Simulation summary

Ba3HfPb2O9 in P4/mmm | DFT (PBEsol) (remark: doubtful: the average over energy may be far from the value at the Fermi level itself, and can even change the other way) | DOS within ~0.4 eV of EF 0.277 states/eV per atom
wurtzite AlAs in P63mc, (10-10) surface, 3.5 Å film | r2SCAN meta-GGA | specific surface energy 0.62 J m⁻²
HfGeSi4N8 in I-4 | HSE06@PBE | theoretical width of the largest electronic gap close to EF 3.860 eV | theoretical energy gap between occupied and unoccupied states 3.860 eV
ordered Hf0.5Ti0.5Si0.5Ge0.5 in P1, neutral vacant Hf site (next to 3 Ge and 4 Si), 32-atom supercell, elemental reference states | DFT (PBEsol) | formation energy E_f 2.82 eV
(110)-oriented cubic boron arsenide surface, 6.7 Å thick film | HSE06@PBE | ionisation energy 5.61 eV
Ta2NbN3 in P-62m, (10-10) surface, 18.0 Å film | DFT (PBEsol) | specific surface energy 3.53 J m⁻²
RuNiAl2 in P4/mmm | PET-OMat-S (machine-learned potential) | bulk elastic modulus 170 GPa
ordered Mg0.4Zn0.4Cd0.2O in Cm | DFT-LDA | E_f -1.95 eV per atom
ordered Sn0.25Si0.75O2 in Cmmm, neutral vacant O site (next to 2 Si and 1 Sn), 24-atom supercell, elemental reference states | PBE+D3 (remark: doubtful: it includes the strain energy of another functional's geometry) | formation energy E_f 4.42 eV
germanium diselenide in I-42d, P substituting for Se, 1 of 16 replaced | DFT (PBE) | ΔE_sub 1.50 eV
(001)-oriented rutile titania surface, 4.4 Å thick film | DFT (PBEsol) | ionisation energy 5.39 eV [observed: ionisation energy = 7.57 eV (single crystal, (001) face, UPS work function plus XPS valence-band edge)]
MnP-type vanadium monosulfide | DFT (PBE) | DOS within ~0.2 eV of EF 0.946 states/eV per atom
TiGeSi, film, in (001) orientation,, thickness ≈ 9 Å, indices referred to the ordered cell, V substituted for the outermost Ge | DFT (PBEsol) | electron work function 4.43 eV
Ta2Se5 in Pmmn, 2D sheet, 2 layers thick | PBE+D3(BJ) | harmonic mean of the directional hole effective masses 0.482 m0
W3NbSe8 in Pmm2, neutral vacant Se site (site 2 of 4), 24-atom supercell | DFT-LDA (remark: doubtful) | DOS within ~0.4 eV of EF 0.194 states/eV per atom
ordered Ta0.5Nb0.5, film, in (010) orientation,, thickness ≈ 14 Å, indexed as {110} in the underlying cubic cell, Hf substituted for the outermost Nb | DFT (PBEsol) | DOS within ~0.2 eV of EF 1.426 states/eV per atom
HSnPO3 in Cc, 2D sheet, 2 layers thick | DFT-LDA | theoretical direct band gap 3.886 eV
SnSSe in P21/m, sheet, 1 layer | HSE06@PBE | CBM depth below vacuum 4.96 eV
(101)-oriented CoNb4Si surface in P4/mcc, 3.9 Å thick film | r2SCAN meta-GGA | electron work function 4.17 eV
(110)-oriented RuMoSi surface in F-43m, 8.1 Å thick film | DFT (PBEsol) | electron work function 4.45 eV
rhombohedral bismuth triselenide, 2D sheet, 1 monolayer | DFT-LDA | cleavage energy 0.29 J m⁻²
ordered W0.5Mo0.5Se0.5S0.5Te in P3m1, neutral vacant S site (next to 3 Mo), 36-atom supercell, elemental reference states | rev-vdW-DF2 | formation energy E_f 3.42 eV
TaWTe4 in P-6m2 | DFT-LDA | DOS within ~0.4 eV of EF 0.448 states/eV per atom
TlYS2 in R-3m | r2SCAN meta-GGA | V/N 26.2 Å³ per atom
CaKCO3F, film, in (11-20) orientation,, ~8 Å thick | PBE+D4 | theoretical direct band gap 3.918 eV
TaVC2 in R-3m | DFT-LDA | E_f -0.56 eV per atom
ScPdZnAl in F-43m, (110) surface, 11.3 Å film | DFT (PBEsol) (remark: doubtful: it includes the strain energy of another functional's geometry) | specific surface energy 1.42 J m⁻²
ScGe2SbSe5 in P3m1, sheet, 1 layer | r2SCAN meta-GGA (remark: doubtful) | CBM depth below vacuum 5.52 eV
Ta2AsP in Imm2 | DFT (PBE) (remark: without LO-TO splitting) | highest optical phonon frequency at Γ 376 cm-1
ordered Sn0.5Ge0.5S in Pmc21, 2D sheet, 3 layers thick | rev-vdW-DF2 (remark: doubtful) | CBM depth below vacuum 4.47 eV
ordered Sn0.5Ge0.5Bi2Te4 in Cm | vdW-DF2 (remark: doubtful: the gap is so narrow that the bands may be inverted) | me* 0.22 m0
CaCo2P2 in I4/mmm, neutral Ca vacancy, 25-atom cell | DFT (PBE) | average nearest-neighbor outward relaxation at the defect site -0.006 Å | largest displacement magnitude among host-lattice atoms 0.024 Å